DFT results

Q: What does EAM (force field) give for AgPt₃Cu₂Al₂ (#69) (remark: doubtful: it relaxed to a cell whose proportions differ from the given one's by over 8%)?
A: The volume is 14.2 A^3/atom.

Q: What does GGA-PBEsol give for AlB₂N₃ (#115)?
A: The volume is 7.2 A^3/atom.

Task: estimate the GGA-PBEsol result for SrAu2In5 (C2/m).
Answer: volume 24.3 A^3/atom

Task: estimate the r²SCAN result for ordered In₀.₅Al₀.₅Se (#2).
Answer: volume 28.1 A^3/atom

Q: What does PET-MAD-S 1.6 (machine-learned potential) give for PdAl₃ (#11)?
A: The volume is 15.1 A^3/atom.

Q: What does PET-MAD-S 1.6 (machine-learned potential) give for HfIn₂ (#123)?
A: The volume is 23.3 A^3/atom.

Task: estimate the HSE06 result for VRuIr₂O₈ (#71).
Answer: volume 10.3 A^3/atom

In experiments on unstrained Ba3Nb2O8 (R-3m), the volume is 17.29 Å³/atom (diffraction).
Task: estimate the SevenNet-l3i5 (machine-learned potential) result for palmierite-type Ba₃Nb₂O₈ (-1.6% biaxial strain in the (0001) plane).
Answer: volume 17.8 A^3/atom